DFT results

Measurements on BaF2 (Fm-3m) find a smallest direct gap of 11.0 eV (fluorite, single crystal, Γ15-Γ1 interband transition, above exciton peak, reflection spectra). At the HSE06+D3 level, cubic BaF2 [Fm-3m] shows a calculated least direct gap of 8.99 eV. As measured, BaTiO3 (Pm-3m) has a band gap of 3.41 eV (thermal gap from high-temperature equilibrium conductivity (above 600 C), conductivity minimum vs PO2). At the BLYP level, cubic BaTiO₃ shows a calculated least direct gap of 1.88 eV. Experiment gives InSe (R3m) a smallest direct gap of 1.35 eV (rhombohedral). According to RPBE, 3R-InSe (remark: it relaxed far from the starting structure) has a calculated least direct gap of 1.08 eV. In the lab, Cs3Sb2Br9 (P-3m1) shows a band gap of 2.36 eV (trigonal). According to G0W0 from PBE, trigonal Cs₃Sb₂Br₉ [P3̄m1] (on the r2SCAN+rVV10 structure) has a calculated least direct gap of 3.05 eV. At the DD-RSH-CAM with spin-orbit coupling level, orthorhombic NaIn(TeO₃)₂ [Pbca] (on the r2SCAN structure) shows a calculated least direct gap of 5.48 eV. At the PBE0 level, marcasite-type OsP₂ [Pnnm] (on the r2SCAN structure) shows a calculated least direct gap of 2.48 eV. In the lab, Cu2ZnGeSe4 (I-4) shows a band gap of 1.38 eV (powder, diffuse reflectance). According to HSE, kesterite Cu₂ZnGeSe₄ (on the r2SCAN structure) has a calculated least direct gap of 1.05 eV. Experiment gives Pb4(BO3)2(SO4) (P21/c) a band gap of 4.03 eV (monoclinic). According to HSE, monoclinic Pb₄(BO₃)₂(SO₄) [P2₁/c] (on the r2SCAN structure) has a calculated least direct gap of 4.39 eV. At the r²SCANh level, orthorhombic SmBiW₂O₉ [Pnma] (remark: 4f levels left out) shows a calculated least direct gap of 4.45 eV. According to DD-RSH-CAM with spin-orbit coupling, triclinic Tl₄Ta₂S₁₁ [P1̄] (on the r2SCAN+rVV10 structure) has a calculated least direct gap of 2.44 eV. At the r²SCAN level, Cs2AgVS4 [Fddd] shows a calculated least direct gap of 1.77 eV. At the HSEsol level, tetragonal SrMoO₄ shows a calculated least direct gap of 5.39 eV. In experiments on Pb4Ga4GeS12 (P-421c), the band gap is 2.35 eV (tetragonal, approximate). According to HSE06+D3, tetragonal Pb₄Ga₄GeS₁₂ [P4̄2₁c] has a calculated least direct gap of 3.05 eV. As measured, Cs2Cd3Te4 (Ibam) has a band gap of 2.45 eV (direct). According to G0W0 from PBE, Cs2Cd3Te4 [Ibam] (on the r2SCAN+rVV10 structure) has a calculated least direct gap of 2.72 eV. Measurements on BiNbO4 (P-1) find an optical gap of 3.36 eV (at an unstated temperature, by diffuse reflectance, on a polycrystal). At the HSE06+D3 level, alpha-BiNbO₄ shows a calculated least direct gap of 4.45 eV. According to BLYP, Ba3P3O10Cl [Pca21] has a calculated least direct gap of 5.15 eV.